Computed values

Y6InAlN8 (C2/m) was studied in PET-MAD-S 1.6+D3(BJ) (machine-learned potential), where its average volume per atom equals 13.4 Å^3/atom.
SnGe3SeTe3 (Cm, No. 8) (biaxially strained by +1% in the (001) plane) was studied in SevenNet-0 (machine-learned potential), where its average volume per atom equals 28.9 Å^3/atom.
Within PBEsol, ZrHfSi2O8 (I-4m2, No. 119) (biaxially strained by +1.5% in the (001) plane) is found to have an average volume per atom of 11.1 Å^3/atom.
When Sn3PO4F3 (R3) is measured, the volume is 17.34 Å³/atom (diffraction). Within PET-OMat-S (machine-learned potential), Sn3PO4F3 (R3, No. 146) is found to have an average volume per atom of 18.8 Å^3/atom.